We ran GGA-PBE on SrIn2P2 (P6_3/mmc, #194) (remark: doubtful: it includes the strain energy of another functional's geometry) and found that its heat of formation is -0.64 eV atom⁻¹.

We ran HSE on Cs2Ga2Br3Cl3 (Fmm2, #42) and found that its calculated bandgap is 1.47 eV.

When a (100)-oriented CaPd2Si2 surface (I4/mmm, #139) (6.2 Å film) is calculated with MACE-MPA-0 (machine-learned potential), the γ_surf is 1.01 J m⁻².

When a neutral vacancy on the In sublattice (VIn) (site 2 of 4) in ordered InSe0.75S0.25 (P3m1, #156) (32-atom cell) is calculated with PBE+D3(BJ), the average outward relaxation of the first-neighbor shell around the defect is -0.755 Å and the maximum host-atom displacement Δr_max is 1.330 Å.

When neutral Sb on the As site (SbAs) in GaAl2AsSb2 (Cm, #8) (30-atom cell, from the pure elements) is calculated with PET-OMat-S+D3(BJ) (machine-learned potential), the defect formation energy is 0.55 eV.

We ran SevenNet-l3i5 (machine-learned potential) on N on the C site (NC) (next to 6 Ta) in Ta2TiC3 (C2/m, #12) (under -0.75% of biaxial strain in the (11-20) plane ({110} on the underlying cubic axes), 1 in 12) and found that its substitutional energy is -0.74 eV.

We ran LDA on α-V2O5 (Pmmn) (remark: doubtful: it relaxed to a cell whose proportions differ from the given one's by over 8%) and found that its heat of formation is -2.53 eV atom⁻¹. When it is measured, the formation enthalpy is -1551.3 kJ/mol (298 K).

We ran PBE+D3(BJ) on the (0001) surface of InCu3O2 (R-3m) (6.5 Å film) and found that its conduction band minimum below the vacuum level is 3.80 eV.

When In on the Mo site (InMo) (next to 4 S and 2 Se) in a sheet of ordered MoSe0.5S1.5 (25% In) is calculated with rSCAN, the calculated largest gap near EF is 0.512 eV and the calculated E_LUMO − E_HOMO is 0.000 eV.

We ran MACE-MPA-0 (machine-learned potential) on a neutral vacancy on the O sublattice (VO) (5-fold site) in SrRuO3 (Cmcm, #63) (30-atom cell, from the pure elements) and found that its defect formation energy is 3.68 eV.

We ran HSE on the (11-20) surface of NiAs-type CrTe (P63/mmc) (4.0 Å film) and found that its maximum site-projected spin moment is 3.986 μ_B.

When a (110)-oriented B2 CoFe surface (9.9 Å film) is calculated with GGA-PBEsol, the work function Φ is 5.00 eV.

When a (111)-oriented Al surface (11.6 Å film) is calculated with GGA-PBE, the work function Φ is 3.90 eV. Experimentally, it has a work function of 4.26 eV ((111) face).

When LiVF4 (I4_1/a, #88) is calculated with GGA-PBEsol, the volume per atom is 9.5 A^3/atom.

When BiSbSeTe2 (C2/m) is calculated with r2SCAN+D3(BJ)-ATM (remark: doubtful: it includes the strain energy of another functional's geometry), the heat of formation is -0.26 eV atom⁻¹.

When BaSrTi2O6 (R3m, #160) is calculated with GGA-PBEsol, the highest zone-center phonon frequency of the computed cell is 793.6 cm^-1.